Computed values

crystal  symmetry  system  method  result  measured
Co3Pd3In2Bi2  Pmm2  with the lattice vectors of Co3Ag3In2Bi2  PBEsol  calculated E_g 0.0 eV  -
PbAl2HfO6  P4/mmm  -  PBEsol  ΔE_f -2.6 eV per atom  -
ordered W0.5Mo0.5N  P-3m1  (0001) biaxial strain, ε_∥ = +2.4%, ε_⊥ = 0  PBEsol  electronic DOS in a window of about ±0.2 eV centered on the Fermi energy 0.453 states/eV per atom; average Fermi velocity 7.061 10⁵ m/s; strain energy 29.66 meV/atom; mean in-plane stress (negative in compression) 18.75 GPa  -
PdMn  Pm-3m  with the lattice vectors of NiMn  revPBE  magnetization M 2.1 μ_B/atom  -
PZT 50/50  I4/m  (001) in-plane biaxial strain of -1.5%  PBE  calculated min. direct gap 2.211 eV  -
SrCaAsBr  Pmm2  on the lattice of SrCaAsI  PET-OMat-S (machine-learned potential)  isotropic shear modulus μ (Hill approximation) 4.59 GPa; E_Hill 12.34 GPa; isotropic Poisson ratio (VRH) 0.345; v_L (polycrystal) 2.741 km s⁻¹; transverse elastic wave velocity in the polycrystal 1.333 km s⁻¹; θ_D from the mean sound velocity 125.0 K  -
TiPt4Te6Se4  P3m1  (0001) in-plane biaxial strain of +2.4%  rev-vdW-DF2  mean atomic volume 24 Å3/atom  -
Sb2SSeTe  R3m  (0001) in-plane biaxial strain of +0.75%  PBE+D3(BJ)  lowest optical phonon frequency at Γ (imaginary shown as negative) 48.84 cm-1  -
MgMnRu3O8  P63mc  -  PBE+U  a-axis length 5.951 angstrom; unit-cell edge length c 9.984 angstrom  -
K2O6IBr  Cm  -  PBEsol  mean atomic volume 17 Å3/atom  -
YScAlN3  Cm  under uniaxial strain of +3% in the [010] direction  PET-OMAD-S (machine-learned potential)  strain energy 8.209 meV/atom; stress along the uniaxial loading direction (positive for tension) 7.730 GPa  -
TaHf4C2N3  R-3m  (0001) in-plane biaxial strain of +2.4%  LDA  mean atomic volume 12 Å3/atom  -
Fe3Co2Pd5  C2/m  -  SevenNet-l3i5 (machine-learned potential)  mean atomic volume 14 Å3/atom  -
TiO2  P3121  -  GLLB-SC  calculated E_g 5.7 eV  TiO2 (I41/amd): band gap 3.4 eV
LiCu2CrF7  C2/c  -  PBE+U  magnetization M 0.4 μ_B/atom  -
Cd3InGaO6  R3m  at 10 GPa  PBEsol  mean atomic volume 13 Å3/atom  -
B2 ScCd  Pm-3m  -  PBE  mean atomic volume 22 Å3/atom  -
LuSi2NbO8  I-4m2  (100) in-plane biaxial strain of +2.4%  HSE06@PBE  calculated min. direct gap 4.986 eV  -
Au2BiAsO8  C2  under uniaxial strain of +3% in the [100] direction, other dimensions fixed  PBE  harmonic mean of the directional hole effective masses 4.118 m_0; strain energy 2.858 meV/atom; stress along the uniaxial loading direction (positive for tension) 2.111 GPa  -
RhAgCu4  R-3m  -  PBEsol  crystal density 8.409 g/cm3; mean nearest-neighbor separation 2.465 angstrom; a-axis length 3.750 angstrom; unit-cell edge length c 22.62 angstrom; average distance from the Rh site to its 8 nearest neighbors 2.451 angstrom  -
B1 cadmium oxide  -  -  vdW-DF-cx  isotropic shear modulus μ (Hill approximation) 48.38 GPa; E_Hill 130.5 GPa; stiffness matrix element C11 216.2 GPa; stiffness matrix element C12 108.2 GPa; stiffness matrix element C44 44.93 GPa  -
B2 RuAl  Pm-3m  -  PBEsol  bulk modulus K 218 GPa  bulk modulus 208 GPa
trirutile Ta2VO6  -  -  PBE+U  mean atomic volume 12 Å3/atom  volume 11.05 Å³/atom (diffraction)
marcasite-type RuAs2  Pnnm  +1% biaxial strain in the (001) plane  PBE  first-shell Ru bond distance (max.) 2.507 angstrom; lattice strain perpendicular to the (001) planes -0.513 %  -
zirconium dioxide  Pbcn  -  PET-MAD-S 1.6 (machine-learned potential)  mean atomic volume 12 Å3/atom  ZrO2 (P21/c): volume 11.74 Å³/atom (diffraction)
HfZrO4  Pc  -  HSE06@PBE  calculated min. direct gap 5.789 eV  -
InSbSe3  R3m  +0.75% biaxial strain in the (0001) plane  HSEsol  calculated E_g 0.8 eV  unstrained InSbSe3 (α, orthorhombic): band gap 1.1 eV
ordered Ge0.75Si0.25O2  P2/m  (100) in-plane biaxial strain of +1%  HSE06@PBE  calculated min. direct gap 4.054 eV  -
AuLi2AsS4  P-42m  -  SevenNet-l3i5 (machine-learned potential)  mean atomic volume 22 Å3/atom  -
ZrCrN2  P4/mmm  (001) in-plane biaxial strain of +0.75%  PBE  mean atomic volume 11 Å3/atom  -
MgZnO2  P3m1  +2% biaxial strain in the (0001) plane, other dimensions held  PBEsol  calculated min. direct gap 1.333 eV  MgZnO2 (alloy, P63mc): band gap 4.5 eV (film)
CdBiS2Cl  Pnma  -3% biaxial strain in the (100) plane  PBE  average electron effective mass 0.39 m_0  -